compound  symmetry  case  method  remark  result  experiment
Fe2PdPt3Ni2  Pmmm, orthorhombic  -  PBE  -  density of states within about 0.2 eV of the Fermi level 0.843 states/eV per atom; spin polarisation near the Fermi level -54.36 %; largest spin moment on one atom 3.169 μB  -
ordered Sc0.5In0.25Al0.25N  Cm, monoclinic  -  PBE  -  calculated smallest direct gap 1.588 eV  -
Sn2ZrTe3S2Se  P3m1  -  r2SCAN+rVV10  -  density of states at the Fermi level 0.209 states/eV per atom  -
TiMoS4  P-6m2, hexagonal  -  GFN1-xTB (tight binding)  doubtful: it relaxed to a cell whose proportions differ from the given one's by over 8%; without LO-TO splitting  top optical phonon 394 cm-1  -
GeHf5N8  Pm, monoclinic  -  rev-vdW-DF2  -  calculated band gap 1.37 eV  -
ordered Sr0.5Ca0.5HfO3  P4/mmm, tetragonal  -  LDA  -  volume 13.3 Å³/atom  -
Au3PS3  R3c, rhombohedral  -  r2SCAN  -  mean electron mass 0.44 m_e  -
B2 NiAl  Pm-3m, cubic  -  PBEsol  -  density of states within about 0.2 eV of the Fermi level 0.414 states/eV per atom; mean Fermi velocity 7.344 10⁵ m/s; shear modulus (Hill average) 77.81 GPa; Young's modulus (Hill average) 203.1 GPa; elastic constant C11 222.9 GPa; elastic constant C12 149.3 GPa  shear modulus 70 GPa (single crystal, aggregate average of measured single-crystal constants), Young's modulus 188 GPa, C11 212 GPa, C12 143.2 GPa (B2)
Ge4Si5C5  Cm, monoclinic  uniaxial strain ∥ [100]: -3.6%  r2SCAN  -  volume 13.5 Å³/atom  -
Si4C3Ge  Cm, monoclinic  -  PBEsol  -  energy of formation 0.52 eV/atom  -
ordered Zr0.25Ti0.75O2  C222, orthorhombic  (100)-plane biaxial strain: +2.4%  PET-OMat-S (machine-learned potential)  -  volume 12.7 Å³/atom  -
ilmenite-type ZnSnO3  -  (0001)-plane biaxial strain: +1%  GLLB-SC  -  hole mass (harmonic mean over directions) 3.896 m_e  -
TaPF  P3m1, trigonal  uniaxial strain ∥ [1-100]: +2%  PBE+D3(BJ)  -  lattice constant a 3.284 Å; lattice constant c 5.400 Å; density 7.694 g/cm³; mean distance to the nearest neighbour 2.328 Å; shortest distance from P to its first shell of neighbours 2.435 Å; longest distance from P to its first shell of neighbours 2.437 Å  -
K2NaAlF6  Fm-3m  +1% biaxial strain in the (111) plane  PBE+D3(BJ)  -  mean electron mass 0.54 m_e  -
ilmenite-type NiTiO3  -  uniaxial strain ∥ [1-100]: +2.4%  PET-OMat-S (machine-learned potential)  -  energy relative to the unstrained cell 4.006 meV/atom; uniaxial stress, positive in tension 5.241 GPa  -
ordered Sn0.25Si0.75O2  C2/m, monoclinic  ordered C2/m structure  PBEsol  -  energy relative to the P2/m order -8.746 meV/atom  -
PbSe  -  sheet, -1% biaxial strain in its plane  HSE06  -  calculated band gap 1.61 eV  -
ordered Zn0.5Cd0.5Se0.75Te0.25  P3m1, trigonal  -  PBEsol  -  bulk modulus 54 GPa  -
In3GaO6  R3  -1.6% biaxial strain in the (0001) plane  PBEsol  -  strain normal to the (0001) plane 1.630 %  -
AgBiTa2O7  P4/mmm, tetragonal  -  PBEsol  -  calculated band gap 1.62 eV  -
ZnAl2Se4  -  atomically thin sheet  revPBE  -  ionization energy 4.72 eV  -
ordered MoS1.75Se0.25  Pm, monoclinic  -4.5% biaxial strain parallel to (001), zero out-of-plane strain  GFN1-xTB (tight binding)  doubtful: it relaxed to a cell whose proportions differ from the given one's by over 8%  energy relative to the unstrained cell 46.53 meV/atom; mean in-plane stress, positive in tension -9.931 GPa  -
ordered Mo0.5W0.5N  P3m1, trigonal  (10-10)-plane biaxial strain: +0.5%  PBE  -  volume 10.2 Å³/atom  -
TaAsBr  R3m, rhombohedral  at a pressure of 1 GPa  optB88-vdW  -  volume 21.5 Å³/atom  -